First-principles data

vanadium(IV) fluoride (VF<sub>4</sub>) (P2<sub>1</sub>/c) by hybrid DFT (HSE06) -> max. atomic spin moment m<sub>s</sub> 0.831 μB
monoclinic wolframite-type copper(II) tungstate, ε<sub>biax</sub> = +1% in the (010) plane by DFT (PBEsol) (remark: not the ground state) -> max. atomic spin moment m<sub>s</sub> 0.612 μB, energy difference ΔE with respect to the unstrained lattice 1.019 meV per atom [experimental value: unstrained CuWO4 (triclinic cuproscheelite, P-1): ordered moment = 0.67 μB (for Cu)]
Cd<sub>2</sub>MnS<sub>3</sub> (cadmium manganese sulfide) (P6<sub>3</sub>mc), +3% biaxial (11-20) strain at constant perpendicular cell length by hybrid DFT (HSE06) (remark: not the ground state) -> max. atomic spin moment m<sub>s</sub> 4.583 μB, energy difference ΔE with respect to the unstrained lattice 17.39 meV per atom, direction-averaged in-plane stress σ<sub>ip</sub> (positive for tension) 3.570 GPa
sodium ruthenium fluoride NaRuF₆ (R3̄) by BLYP -> max. atomic spin moment m<sub>s</sub> 1.989 μB